DFT results

compound; space group; theory; remark; result; expt.
Bi2WO6; Pca2_1, #29; r2SCAN; -; net magnetic moment μ 0.00 μB/atom; -
Ba31TmO31N; C2/m, #12; r2SCAN0; 4f levels left out; calculated band gap E_g 2.67 eV; -
ScCo2; Fd-3m; r2SCAN; -; formation enthalpy -0.28 eV per atom; formation enthalpy = -97.49 kJ/mol (powder, direct synthesis calorimetry)
(312) Zr2Ir surface; I4/mcm, #140; r2SCAN; -; surface energy per unit area 1.94 J/m²; -